Calculated properties

* RbNbCl6 [C2/c]: r2SCAN theoretical Eg (direct) 2.54 eV
* LiNbO3-type SnZnO3: r2SCAN+rVV10 mass density 6.91 g/cm³, E_compound − E_competing phases 23 meV atom⁻¹, E_coh 4.55 eV/atom
* WS2 (dopant: Ta, doping density: 10^20.6/cm³, growth: 1100 °C at anion share 0.8): our DFT code (r2SCAN) (remark: an upper limit) log10 of the number of compensating elementary charges per cm³ 12
* 4H-C drift layer (10 µm, 1e16 cm⁻³ doping): PBE bands corrected to HSE06 with PBE electron-phonon scattering, in an energy-diffusion equation field at which the electron impact ionization coefficient reaches 10⁴ cm⁻¹ 6.29 MV/cm
* Nb3YN6 [Cm]: r2SCAN enthalpy of formation -1.21 eV/atom
* InAlF6 [R-3]: r2SCAN mass density 4.25 g/cm³, E_compound − E_competing phases 0 meV atom⁻¹, E_coh 4.75 eV/atom
* TaSI2 [C2/m]: HSE06+D3 theoretical Eg (direct) 1.52 eV, mass density 6.50 g/cm³, E_compound − E_competing phases 113 meV atom⁻¹
* Ni2SmP2 [I4/mmm], (1 0 3) surface plane: learned potential, on a structure that it relaxed and DFT didn't E_ads(C) from an ML potential on its own relaxed geometry without DFT relaxation 3.47 eV, ML-potential ΔE_ads(CH3) on the ML-relaxed, not DFT-relaxed, structure 0.75 eV, E_ads(C) − E_ads(CH3) (ML potential energies and geometry, not DFT-relaxed) 2.73 eV
* SrGeSi3O9 [P-6c2]: r2SCAN magnetization M 0.00 μB per atom
* ScMg3 [I-43m]: PBE mass density 2.09 g/cm³, E_compound − E_competing phases 37 meV atom⁻¹, E_coh 2.15 eV/atom, density of states at the Fermi energy 0.77 per eV per atom
* Al4ErSr [P6/mmm]: r2SCAN cell volume per atom 23.6 A^3/atom
* PtSm2BaO5 [P4/mbm], (1 0 0) surface plane: r2SCAN γ_surf 1.54 J m⁻²
* LaIrAgGe2 [P4/nmm]: r2SCAN enthalpy of formation -0.71 eV/atom
* SnZnIrLaGe [P4/nmm]: r2SCAN magnetization M 0.00 μB per atom
* SnSrLi2S4 [I-42m]: HSE06 theoretical energy band gap 3.65 eV [lab value: optical gap = 3.1 eV (at an unstated temperature, from the absorption edge)]
* Nb2O4BrCl [Pmn2_1], (0 1 0) surface plane: HSE06, with the vacuum from r2SCAN HSE06 ionisation potential (IP) 8.33 eV, HSE06 electron affinity 5.48 eV
* CuPt2 [I4/mmm], (0 0 1) surface plane: PBE γ_surf 1.78 J m⁻²
* GaAs, doped with 10^19 cm⁻³ Zn, grown at 850 °C with anion share 0.5 and 10^−1 bar of hydrogen, annealed at 450 °C: HSE (33% exact exchange) with PBEsol spin-orbit shift acceptor level above the valence band maximum 0.0236 eV
* GaY2H2 [P-3m1]: r2SCAN cell volume per atom 17.2 A^3/atom
* PtK2Br4 [P4/mmm]: HSE06 theoretical Eg (direct) 2.79 eV
* RuLaB2 [Pnma], (0 1 1) surface plane: PBE vacuum work function 1.91 eV
* CuLuS2 [P3m1], (10-12) surface plane: r2SCAN γ_surf 0.57 J m⁻²
* CeZrRe4 [P-3m1]: PBE magnetization M 0.00 μB per atom
* Sc5CO4 [I4/m], (1 1 0) surface plane: r2SCAN γ_surf 1.45 J m⁻²
* CdP2O6 [I-4]: r2SCAN theoretical energy band gap 4.98 eV
* BaGeSi3O9 [Ama2]: r2SCAN theoretical energy band gap 4.64 eV
* CaCo3Ru3P4 [P-6m2]: PBEsol theoretical energy band gap 0.00 eV
* AuTl [P4/nmm]: r2SCAN mass density 13.00 g/cm³, E_compound − E_competing phases 64 meV atom⁻¹, E_coh 2.74 eV/atom, density of states at the Fermi energy 0.42 per eV per atom
* GaSb (dopant: Cd, doping density: 10^18.92/cm³, growth: 400 °C at anion share 0.5): VASP (PBEsol with hybrid band edges) (remark: in holes, at the solubility limit) common logarithm of the doping limit per cubic centimetre 19.14
* hexagonal MgB2, (10-12) surface plane: PBE γ_surf 1.86 J m⁻²
* monoclinic As2Se3 [P21/c]: r2SCAN+rVV10 cell volume per atom 26.1 A^3/atom [lab value: volume = 25.93 Å³/atom (diffraction)]
* SrGeTeO6 [P312]: r2SCAN+rVV10 cell volume per atom 13.3 A^3/atom [lab value: volume = 13.34 Å³/atom (diffraction)]